First-principles data

| crystal | symmetry | case | theory | G-modulus [GPa] | Young's modulus [GPa] | measured |
|---|---|---|---|---|---|---|
| tetragonal Ti₂MnIn | P4/mmm, #123 | - | r2SCAN | 64 | 165 | - |
| rhombohedral Ti₅Mn₃Co₂ | R3̄m, #166 | - | r2SCAN | 98 | 253 | - |
| monoclinic BiNiO₂F | Cc, #9 | - | r2SCAN+rVV10 | 43 | 112 | - |
| tetragonal Mn₄Rh₃Pt | P4/mmm, #123 | - | r2SCAN | 86 | 222 | - |
| triclinic Fe₃ReO₈ | P1, #1 | - | r2SCAN | 11 | 28 | - |
| CoCr₂O₄ spinel | - | - | r2SCAN+U | 83 | 217 | - |
| Ti3VN4 | P63/mmc | no spin | r2SCAN | 170 | 429 | - |
| orthorhombic Zr₃Mo₃B₂CN₃ | Amm2, #38 | - | r2SCAN | 171 | 428 | - |
| orthorhombic LiTaNb₂N₄ | Pmma, #51 | - | r2SCAN | 199 | 481 | - |
| monoclinic Li₃WO₄(OH) | Cc, #9 | - | r2SCAN | 56 | 136 | - |
| B2 TiCo | - | - | r2SCAN | 90 | 227 | shear modulus 54 GPa, Young's modulus 143 GPa |
| monoclinic Mg₃Mo₂O₆ | C2/m, #12 | - | r2SCAN+U | 104 | 254 | - |
| hexagonal YPO4 | P6222 | - | r2SCAN | 62 | 157 | - |
| orthorhombic PbNiO(BO₃) | Pnma, #62 | - | r2SCAN+U | 38 | 98 | - |
| monoclinic K₃Mg₂Mn₄Zn₆P₉ | Cm, #8 | - | r2SCAN | 33 | 82 | - |
| cubic CaCu₃Os₄O₁₂ | Im3̄, #204 | - | r2SCAN+U | 83 | 223 | - |